Compound, Symmetry, System, Functional, Calculated bandgap energy [eV], experiment
GeSi3, "P-4m2, tetragonal", -, GW (G0W0 from PBE), 0.87, -
YIn2GaO6, R3, on the lattice of BiIn2GaO6, HSE06@PBE, 3.18, -
MnNbN, "I4_1md, tetragonal", biaxially strained by +2% in the (001) plane, GGA-PBEsol, 0.00, -
HfTe2, P-3m1, -, HSEsol, 0.00, -
Mo3WS6Se2, "P3m1, trigonal", -, PBE0, 1.64, -
Mg2STe, "P3m1, trigonal", biaxially strained by -2.4% in the (11-20) plane, GW (G0W0 from PBE), 2.68, -
MgO, -, biaxially strained by +4.5% in the (111) plane, GGA-PBE, 3.52, "unstrained MgO (rock-salt, Fm-3m): band gap 7.8 eV (approximate)"
Al2YLaO6, "R32, rhombohedral", biaxially strained by -2% in the (0001) plane, GGA-PBE, 4.48, -
KLiBr2, "P4/mmm, tetragonal", -, RPBE+D3, 3.18, -
Sn2ZrHfS8, "P3m1, trigonal", +1.6% biaxial (0001) strain at constant perpendicular cell length, HSE06@PBE, 1.95, -
CdSn3O4, P4mm, -, rev-vdW-DF2, 0.00, -
TiZr2HfS8, "P-4m2, tetragonal", -, HSE06 hybrid DFT, 1.21, -
rocksalt KF, -, -, B3LYP, 8.48, "band gap 11.0 eV (rock-salt, approximate)"
β-CdAu, -, biaxially strained by +0.5% in the (110) plane, revPBE, 0.00, -
Ge3TiO8, C2/m, on the lattice of Ge3SiO8, GGA-PBEsol, 1.93, -
NbTaLi8K2O10, "P1, triclinic", biaxially strained by +1.6% in the (010) plane, HSE06 hybrid DFT, 5.70, -
MgSiN2, R3m, on the lattice of MgGeN2, DFT-LDA, 1.28, "unstrained MgSiN2 (wurtzite-type superstructure, orthorhombic, Pna21): band gap 5.6 eV (powder, X-ray absorption and emission spectroscopy)"
4H-SnS2, -, -, PBEsol+D3(BJ)+SOC, 1.18, "band gap 2.22 eV (4-layer polytype, optical absorption)"
CO2, P3121, -, GGA-PBE, 6.25, -
α-quartz GeO2, P3121, -, vdW-DF2, 2.84, "band gap 6.6 eV (hexagonal, quartz type)"
CuNaO2, "Cmc2_1, orthorhombic", -, GGA-PBE, 0.83, -
GeGa2Te4, "R-3m, rhombohedral", +2.4% biaxial (0001) strain at constant perpendicular cell length, DFT-LDA, 0.00, -
InN, -, -, PBE0, 1.46, band gap 0.69 eV
AgNi2Al, P3m1, "-3.6% biaxial strain in the (10-10) plane, other dimensions held", GGA-PBE, 0.00, -